crystal & symmetry & case & theory & result & lab value \\
\hline
triclinic BiAgP$_2$S$_6$ & P$\bar{1}$, triclinic & - & r2SCAN-L & calculated band gap 1.3 eV & band gap = 1.7 eV (powder, 295 K, diffuse reflectance) \\
monoclinic GdNO$_5$H$_2$ & P2$_1$, monoclinic & - & LAK & calculated least direct gap 4.22 eV & - \\
baddeleyite (ZrO$_2$) & - & - & r2SCANh & elastic constant C33 256 GPa; elastic constant C44 90.1 GPa; elastic constant C66 133 GPa & - \\
AlV4S8 & F-43m & - & PBE0 & lattice constant a 9.855 Å & a = 9.688 Å (single crystal, single-crystal X-ray diffraction) \\
Bi2ZnB2O7 & Pba2 & - & HSEsol & lattice constant a 10.737 Å; lattice constant b 10.930 Å; lattice constant c 4.857 Å & a = 10.823, b = 11.016, c = 4.884 Å (293 K, diffraction, on the paper's own axes) \\
perovskite ZnKF$_3$ & - & - & rev-vdW-DF2 & bulk modulus 77 GPa & bulk modulus = 77.6 GPa (from measured elastic constants) \\
cubic AuSc & Pm$\bar{3}$m, cubic & - & SCAN & lattice constant a 3.354 Å & a = 3.369 Å (experimental lattice constant quoted from earlier work) \\
tetragonal Tl$_2$TeBr$_6$ & P4/mnc, tetragonal & after r2SCAN+rVV10 structural relaxation & r2SCANh & calculated least direct gap 2.90 eV & optical gap = 2.06 eV (optical) \\
CrF3 & R-3c & - & rVV10 & lattice constant a 4.927 Å; lattice constant c 13.407 Å & a = 4.986, c = 13.214 Å (time-of-flight neutron powder diffraction) \\
Zr5Ge3 & P63/mcm & - & optB86b-vdW & lattice constant a 8.053 Å; lattice constant c 5.583 Å & a = 8.01 Å (D8_8) \\
elpasolite InAgCs$_2$Cl$_6$ & - & - & r2SCAN+rVV10 & calculated least direct gap 1.54 eV & - \\
scheelite-type GdLiF$_4$ & - & - & PBE0 & electronic permittivity 2.22 & - \\